First-principles data

Task: estimate the r2SCAN result for Mg5Rh2Ag (No. 55).
Answer: volume per atom 16.8 Å³/atom

Task: estimate the r2SCAN+rVV10 result for C16H15NO4 (P-1).
Answer: volume per atom 8.8 Å³/atom

Q: What does r2SCAN+U give for Zn3Ni4Sb2O12 (C2/c)?
A: The volume per atom is 11.1 Å³/atom.

Task: estimate the r2SCAN+rVV10 result for C9H4Br3N (No. 14).
Answer: volume per atom 13.6 Å³/atom

Task: estimate the r2SCAN+rVV10 result for MnS2 (C2/m).
Answer: volume per atom 18.5 Å³/atom
When MnS2 (Pa-3) is measured, the volume is 18.76 Å³/atom (diffraction).

Task: estimate the r2SCAN result for TiNi2Zn (No. 123).
Answer: volume per atom 12.5 Å³/atom

Q: What does r2SCAN+U+rVV10 give for Cs2LiMnBr5 (Cmc21)?
A: The volume per atom is 34.1 Å³/atom.

Task: estimate the r2SCAN result for ErPdTl (No. 189).
Answer: volume per atom 21.5 Å³/atom
In experiments on ErPdTl (P-62m), the volume is 21.24 Å³/atom (diffraction).

Q: What does r2SCAN give for CaBiGaB2O7 (No. 35)?
A: The volume per atom is 11.0 Å³/atom.

Q: What does r2SCAN+rVV10 give for Cs2AgI3 (No. 62)?
A: The volume per atom is 45.2 Å³/atom.
In experiments on it, the volume is 45.63 Å³/atom (diffraction).

Task: estimate the r2SCAN result for Ca2Pt2Ga3Ge (Cm).
Answer: volume per atom 18.9 Å³/atom

Q: What does r2SCAN give for BaCu2BS4 (No. 121)?
A: The volume per atom is 18.7 Å³/atom.

Task: estimate the r2SCAN+U result for TlFeF4 (C2/c).
Answer: volume per atom 15.1 Å³/atom

Q: What does r2SCAN+rVV10 give for Pa4TcTe2Se (No. 10)?
A: The volume per atom is 26.0 Å³/atom.

Q: What does r2SCAN+rVV10 give for C9H14N2O2 (No. 2)?
A: The volume per atom is 8.0 Å³/atom.

Task: estimate the r2SCAN result for FeIr2Cu (No. 12).
Answer: volume per atom 13.3 Å³/atom

Q: What does r2SCAN give for Mg3Pd2Si (C2/m)?
A: The volume per atom is 17.6 Å³/atom.

Task: estimate the r2SCAN result for Sc2Au3In (No. 164).
Answer: volume per atom 19.3 Å³/atom

Task: estimate the r2SCAN result for Ta7Fe6B8 (No. 175).
Answer: volume per atom 10.7 Å³/atom

Task: estimate the r2SCAN result for Ti2NbPt (P42/mmc).
Answer: volume per atom 16.4 Å³/atom

Task: estimate the r2SCAN result for FeCo7 (No. 47).
Answer: volume per atom 10.9 Å³/atom

Task: estimate the r2SCAN result for Nb5VRu4 (No. 123).
Answer: volume per atom 15.7 Å³/atom

Task: estimate the r2SCAN result for SrRh2SiP (No. 107).
Answer: volume per atom 17.5 Å³/atom

Task: estimate the r2SCAN+rVV10 result for C10H18Cu3N4O16P4 (No. 2).
Answer: volume per atom 9.0 Å³/atom

Q: What does r2SCAN+rVV10 give for Cs2PuS3 (P21/m)?
A: The volume per atom is 32.1 Å³/atom.

Task: estimate the r2SCAN result for Sc4Co2Sn5 (No. 10).
Answer: volume per atom 20.5 Å³/atom

Task: estimate the r2SCAN result for Zr4BN2 (No. 63).
Answer: volume per atom 14.3 Å³/atom

Q: What does r2SCAN give for Sc6Pd5Ge (No. 10)?
A: The volume per atom is 18.0 Å³/atom.

Task: estimate the r2SCAN result for CrPd12Ag3 (No. 123).
Answer: volume per atom 15.2 Å³/atom

Task: estimate the r2SCAN result for Y2PdGa (No. 38).
Answer: volume per atom 23.1 Å³/atom

Task: estimate the r2SCAN+rVV10 result for Cs2BeGeTe4 (No. 70).
Answer: volume per atom 38.6 Å³/atom

Task: estimate the r2SCAN result for NbRhGe (P-6m2).
Answer: volume per atom 15.3 Å³/atom